Computed values

Crystal  Space group  Case  Functional  Remark  Maximum zone-center phonon frequency (no LO-TO splitting) [1/cm]  measured
diphosphorus trisulfide  P21/c  -  rVV10  without LO-TO splitting  480  -
HfNa2O6Se  R-3  -  PBEsol  without LO-TO splitting  838  -
lithium lutetium niobium oxide (LiLu2NbO6)  R3  -  MACE-MPA-0 (machine-learned potential)  without LO-TO splitting  700  -
scandium silver sulfide (ScAgS2)  C2  -  PET-OMAD-S (machine-learned potential)  without LO-TO splitting  318  -
Mn2CoAl  F-43m  +4.5% shear strain between [110] and [001]  PBEsol  doubtful; without LO-TO splitting  403  -
CuAu-ordered copper aluminum selenide  P-4m2  -1.6% [110] uniaxial strain  r2SCAN+D3(BJ)  without LO-TO splitting  380  -
AsGa3InNP2  Pmm2  under biaxial strain of +1.5% in the (001) plane  PBEsol  without LO-TO splitting  543  -
trimanganese silicide  Pm-3n  at the lattice parameters of Mo3Si  PBEsol  without LO-TO splitting  268  -
zinc hafnium oxide (Zn2HfO4)  C2/m  -  PBEsol  without LO-TO splitting  727  -
Hf2Se4SnTe2  P3m1  -  rVV10  without LO-TO splitting  208  -
scandium vanadium boride (ScVB4)  P6/mmm  -  PET-MAD-S 1.6 (machine-learned potential)  without LO-TO splitting  755  -
Al3B2N5  R3m  -  r2SCAN  without LO-TO splitting  1188  -
titanium vanadium silicide (TiVSi2)  Pmn21  -  PBEsol  without LO-TO splitting  480  -
Zr-Cd-Ga compound Zr4CdGa  I422  +1% [110] uniaxial strain  PBEsol  without LO-TO splitting  266  -
cadmium yttrium scandium carbide (CdY2ScC)  P4/mmm  -  PBEsol  without LO-TO splitting  427  -
indium gallium antimonide (In3GaSb4)  Pmm2  -  WC  without LO-TO splitting  204  -
BiHgOSe  C2  -  r2SCAN  without LO-TO splitting  461  -
Sr-Hg-Sn compound SrHg2Sn2  I4/mmm  -  PBEsol  without LO-TO splitting  142  -
magnesium lead fluoride (MgPbF6)  Fm-3m  -  r2SCAN  without LO-TO splitting  614  -
cesium rubidium tin oxide (CsRbSn2O3)  R-3m  under biaxial strain of -2.4% in the (10-10) plane  PET-OMAD-S (machine-learned potential)  without LO-TO splitting  674  -
Al2PSb  R3m  +2.25% [0001] uniaxial strain  optB88-vdW  without LO-TO splitting  409  -
Co2NiP6Si3  C2  under biaxial strain of -2.4% in the (010) plane  r2SCAN  without LO-TO splitting  532  -
wurtzite GeSi  -  [11-20], [0001] shear strain component = +1.2%  PET-OMat-S (machine-learned potential)  without LO-TO splitting  398  Si0.5Ge0.5 (diamond-type random alloy, Fd-3m): highest zone-centre phonon 490 cm⁻¹ (film, 300 K, Raman scattering)
potassium hexafluoroarsenate(V)  R-3  -  r2SCAN  without LO-TO splitting  698  -
Mg-Y-Sn compound MgYSn2  P4/mmm  [001], [110] shear strain component = +0.75%  HISS  without LO-TO splitting  212  -
antifluorite dimagnesium silicide  -  -  N12  without LO-TO splitting  310  highest zone-centre phonon 267 cm⁻¹ (at 300 K)
InTaO4  Cmmm  -  PBEsol  without LO-TO splitting  792  InTaO4 (P2/c): highest zone-centre phonon 829 cm⁻¹ (powder, Raman scattering)
Hf-Pd-Cu-In compound HfPdCuIn  F-43m  under biaxial strain of +1.5% in the (110) plane  r2SCAN  without LO-TO splitting  163  -
cobalt manganese nickel boride (Co2MnNiB2)  Fmm2  [001], [100] shear strain component = +2.25%  r2SCAN  without LO-TO splitting  576  -
Sr2PdPtBi2  Pc  -  r2SCAN  without LO-TO splitting  171  -
NbP2Sb2Ti3  P3m1  -  r2SCAN  without LO-TO splitting  413  -
Mn-Fe-Zn compound MnFe2Zn4  R-3m  -  r2SCAN  without LO-TO splitting  253  -